Computed values

tetragonal Hf2MoNi (P4/mmm) by RPA@r2SCAN -> ΔEf -0.23 eV/atom
orthorhombic AuS2Cl (C2221), in the unit cell of AuS2Br by HSE06+D3 (remark: without LO-TO splitting) -> maximum zone-center phonon frequency (no LO-TO splitting) 665 cm^-1
tetragonal CaMg2Cu4 (I4/mmm) by HSE06 -> calculated VBM–CBM gap 0.00 eV
rhombohedral Sn4SiGe3 (R3m) by MS0 -> mean atomic volume 28.3 Å3/atom
Cu3Au-type HfPt3 by BEEF-vdW -> minimum optical phonon frequency ω_min at the Γ point (imaginary modes negative) 107.4 cm^-1
orthorhombic Mg3CaO4 (Pmmm) by PET-OMAD-S (machine-learned potential) -> mean atomic volume 10.5 Å3/atom
t-hafnia, uniaxially strained by +1.5% along [001] by HSE06 -> mean atomic volume 11.0 Å3/atom; vs experimental value: unstrained HfO2 (P21/c): volume 11.53 Å³/atom (diffraction)
BaZnAsI (R-3m) by r2SCAN0 -> calculated VBM–CBM gap 1.84 eV